Computed values

The (100) face of Sr3Cr2O8 (C2, monoclinic) (film thickness 4.3 Å) was studied in DFT (LDA), where its N(E) within ~0.2 eV of E_F equals 0.653 states/eV per atom, its spin polarization P close to the Fermi level equals 99.99 % and its maximum site-projected spin moment equals 0.810 Bohr magnetons. Cr-site Pb in PdCr2Te4 (I4_1/amd, tetragonal) (sublattice concentration 1/8) was studied in DFT-PBEsol, where its N(E) within ~0.4 eV of E_F equals 0.510 states/eV per atom, its spin polarization P close to the Fermi level equals 18.20 %, its total spin magnetic moment of the cell equals 17.03 Bohr magnetons and its maximum site-projected spin moment equals 2.838 Bohr magnetons. Within r2SCAN+rVV10, La-site Lu in La3MnAlS7 (P6_3, hexagonal) (sublattice concentration 1/6) (remark: not the ground state; doubtful: it includes the strain energy of another functional's geometry) is found to have a ΔE_sub of 0.95 eV. The (110) face of zinc metavanadate (Amm2, orthorhombic) (film thickness 7.4 Å) was studied in HISS, where its calculated smallest valence-to-conduction band gap at the same k-point equals 4.432 eV. When bulk ZnV2O6 (C2/m) is measured, the smallest direct gap is 2.6 eV (powder, diffuse reflectance). Within hybrid DFT (HSE06), Cs-site K in CsYbCl3 (R-3m, rhombohedral) (sublattice concentration 1/7) (remark: doubtful: it includes the strain energy of another functional's geometry) is found to have a ΔE_sub of 0.46 eV. MnSn2SbO8 (Cmmm, orthorhombic) was studied in DFT (r2SCAN), where its N(E) within ~0.4 eV of E_F equals 0.084 states/eV per atom, its spin polarization P close to the Fermi level equals 99.99 % and its maximum site-projected spin moment equals 3.475 Bohr magnetons. Within DFT (r2SCAN), Y3Ni6Al2 (Im-3m) is found to have an a-axis lattice constant of 8.882 angstrom. Measurements on it find a = 8.915 Å (diffraction). A neutral Sc vacancy (next to 5 As and 1 Se) in Sc5As4Se (I4/m) (30-atom cell) was studied in r2SCAN+SOC, where its N(E) within ~0.4 eV of E_F equals 0.134 states/eV per atom. Pt-site Al in MgPtIn4 (I4/mcm, tetragonal) (sublattice concentration 1/4) was studied in hybrid DFT (HSE06) (remark: doubtful: it includes the strain energy of another functional's geometry), where its ΔE_sub equals 2.29 eV. Within PBEsol+DMFT, Fe substituting for Ru in RuSn2 (I4/mcm) (25% Fe) is found to have a largest paramagnetic-state d-shell local moment at long times of 1.772 Bohr magnetons and a largest instantaneous d-shell magnetic moment of 2.256 Bohr magnetons. Within DFT (r2SCAN), Cu substituting for Zn (site 2 of 3) in Mg2Zn5O7 (Immm) (20% Cu) is found to have a calculated largest energy gap near the Fermi level of 0.743 eV and a calculated HOMO-LUMO gap of 0.000 eV. The (100) face of Ni7As2Te (I4/mmm, tetragonal) (film thickness 5.7 Å) was studied in DFT (r2SCAN), where its mean nearest-neighbor separation equals 2.340 angstrom, its film thickness (nucleus to nucleus) equals 5.343 angstrom and its minimum distance between any two atoms equals 2.251 angstrom.